DFT results

Calculations on TaNb<sub>6</sub>WC<sub>4</sub> [#156] (at 8 GPa) with r2SCAN yield a computed bandgap of 0.0 eV.
With LDA, we obtain for Pb2SeS [P4/mmm] (+1.5% shear strain between [001] and [110]) a computed bandgap of 0.0 eV. In experiments on unstrained PbS0.5Se0.5 (alloy, Fm-3m), the band gap is 0.33 eV (300 K).
Calculations on ZnWO<sub>4</sub> [#13] (+2% biaxial strain in the (010) plane, other dimensions held) with HSE06 yield a computed bandgap of 4.5 eV.
Calculations on RbLiWO<sub>4</sub> [#173] (on the lattice of RbLiCrO4) with AM05 yield a computed bandgap of 5.0 eV.
With HLE17, we obtain for Sr<sub>3</sub>Cr<sub>2</sub>N<sub>8</sub> [#166] (on the lattice of Sr3Cr2O8) a computed bandgap of 0.0 eV.
Calculations on LaNiO<sub>2</sub> [#123] (at 5 GPa) with HSEsol yield a computed bandgap of 0.0 eV.
With LDA, we obtain for LaBiAl<sub>2</sub>O<sub>6</sub> [#164] a computed bandgap of 2.1 eV.
Calculations on C<sub>5</sub>H<sub>8</sub>O<sub>3</sub> [#15] with DD-r2SCANH yield a computed bandgap of 11.0 eV.
With TASK, we obtain for HP1-SiS<sub>2</sub> (+1.2% shear strain between [010] and [100]) a computed bandgap of 4.4 eV.
Calculations on BaMgSn2O6 [R3] with vdW-DF-cx yield a computed bandgap of 2.1 eV.
Calculations on C<sub>14</sub>H<sub>16</sub>Cl<sub>2</sub>N<sub>2</sub>O<sub>6</sub> [#2] (+1.2% biaxial strain in the (100) plane) with DD-r2SCANH yield a computed bandgap of 4.2 eV.
Calculations on PbSiTeO6 [P-6c2] with DSH yield a computed bandgap of 4.9 eV.
With PBEsol, we obtain for Ca<sub>2</sub>TiSnPN<sub>3</sub> [#6] (remark: doubtful: the gap is so narrow that the bands may be crossed or inverted) a computed bandgap of 0.0 eV.
With GFN1-xTB (tight binding), we obtain for ZrGeSi<sub>4</sub>N<sub>8</sub> [#82] a computed bandgap of 2.1 eV.
Calculations on Sn4S3Se [Amm2] (at 1.5 GPa) with LDA (remark: doubtful: the gap is so narrow that the bands may be crossed or inverted) yield a computed bandgap of 0.1 eV. In experiments on SnS0.75Se0.25 (alloy, orthorhombic, Pnma), the smallest direct gap is 1.2 eV (film, UV-Vis transmission).
Calculations on Li<sub>3</sub>TaS<sub>3</sub>Te [#160] with r2SCAN yield a computed bandgap of 2.9 eV.
With HSE12s, we obtain for ScAgIn<sub>2</sub> [#225] a computed bandgap of 0.0 eV.
With HSE12s, we obtain for Hf5P4 [I4/m] a computed bandgap of 0.0 eV.
Calculations on CO [#62] with PBE0-1/3 yield a computed bandgap of 9.3 eV.
Calculations on In4Bi [P-3m1] (+1.2% shear strain between [0001] and [11-20]) with PBEsol yield a computed bandgap of 0.0 eV.
Calculations on Pt<sub>2</sub>Al<sub>3</sub> [#194] (at 9 GPa) with PBEsol yield a computed bandgap of 0.0 eV.
With revPBE0, we obtain for Ca2GeS4 [P21/m] (-1.2% uniaxial strain along [001]) a computed bandgap of 4.1 eV.
Calculations on SrPtGa2Si [I4mm] (at 5 GPa) with SCAN yield a computed bandgap of 0.0 eV.
Calculations on Cu<sub>3</sub>AgTiTe<sub>4</sub> [#23] (-2.4% biaxial strain in the (001) plane, other dimensions held) with TASK yield a computed bandgap of 1.2 eV.